Simulation summary

formula	symmetry	system	measured	theory	result
InYO3	P63cm, no. 185	-	-	DFT-LDA	high-frequency relative permittivity 4.45
rock salt SmS	-	4f electrons treated as valence	band gap = 0.2 eV (semiconducting, 4f-5d separation)	HSE	computed electronic band gap 0.00 eV
Nb3KO8	Cmcm, no. 63	-	volume = 14.91 Å³/atom (diffraction)	B3LYP	V/N 15.6 Å^3/atom
MAX-phase AlCr2C	-	-	-	rev-vdW-DF2	V/N 11.0 Å^3/atom
InTbO3	P63cm, no. 185	-	-	GGA-PBEsol	E_form -2.65 eV atom⁻¹
zinc blende GaN	-	-	a = 4.5 Å (cubic)	vdW-DF-cx	lattice parameter a 4.513 angstrom
TbMnO3	Pnma	-	-	r2SCAN0	E_form -3.06 eV atom⁻¹
TlTiO5P	Pna21, no. 33	-	-	HSEsol	computed electronic band gap 4.01 eV